triclinic Zn2Nb2Te5 in No. 1 was studied in r2SCAN+rVV10, where its volume per atom equals 26.7 Å³/atom.
Within r2SCAN+rVV10, cubic Bi2Mo2O7 in No. 227 is found to have a volume per atom of 13.0 Å³/atom.
Y2GeTe4 in Pnma was studied in r2SCAN+rVV10, where its volume per atom equals 31.9 Å³/atom.
Within DFT (r2SCAN), SrNbWO6 in Pmn21 is found to have a volume per atom of 13.2 Å³/atom.
monoclinic Sr5GeP2 in No. 5 was studied in DFT (r2SCAN), where its volume per atom equals 32.4 Å³/atom.
Within r2SCAN+rVV10, triclinic Na15Nd12Bi7O36 in No. 1 is found to have a volume per atom of 15.7 Å³/atom.
Within r2SCAN+rVV10, orthorhombic Pt2GaSe5F in No. 59 is found to have a volume per atom of 21.5 Å³/atom.
Within DFT (r2SCAN), rhombohedral MgSc2ZrO6 in No. 146 is found to have a volume per atom of 11.6 Å³/atom.
NiV2O5 in P-1 was studied in r2SCAN+U, where its volume per atom equals 11.1 Å³/atom.
Within r2SCAN+rVV10, trigonal TiSbTe4 in No. 143 is found to have a volume per atom of 30.8 Å³/atom.
Within r2SCAN+rVV10, trigonal ScAl4Bi4 in No. 164 is found to have a volume per atom of 29.6 Å³/atom.
tetragonal ordered In0.6Ga0.4Sb in No. 119 was studied in r2SCAN+rVV10, where its volume per atom equals 32.1 Å³/atom.
Within DFT (r2SCAN), calcite-type barium carbonate is found to have a volume per atom of 17.1 Å³/atom. In experiments on BaCO3 (Pnma), the volume is 15.22 Å³/atom (diffraction).
orthorhombic Nb2SeO6 in No. 71 was studied in r2SCAN+rVV10, where its volume per atom equals 16.8 Å³/atom.
tetragonal RhGa3P2 in No. 119 was studied in r2SCAN+rVV10, where its volume per atom equals 18.3 Å³/atom.
Within DFT (r2SCAN), orthorhombic Pd5Ag2Si3 in No. 62 is found to have a volume per atom of 15.1 Å³/atom.